Li2BaMg2Si2 (R-3m): calculated and measured properties

Lattice constant c. Measurements give 26.052 Å (293 K, diffraction). Calculations give 25.87 Å with PBEsol and 26.18 Å with r2SCAN.

Volume. In the lab it is 22.52 Å³/atom (293 K, diffraction). Calculations give 21.73 Å³/atom with SOGGA, 22.21 Å³/atom with rev-vdW-DF2, 21.91 Å³/atom with PBEsol, 22.37 Å³/atom with HSE06, 22.52 Å³/atom with PBE, 22.54 Å³/atom with SevenNet-0 (machine-learned potential), 22.52 Å³/atom with r2SCAN, 21.27 Å³/atom with LDA, 21.93 Å³/atom with PET-OMAD-S (machine-learned potential) and 22.33 Å³/atom with r2SCAN+rVV10.

Lattice constant a. In the lab it is 4.578 Å (293 K, diffraction). Calculations give 4.532 Å with PBEsol and 4.568 Å with r2SCAN.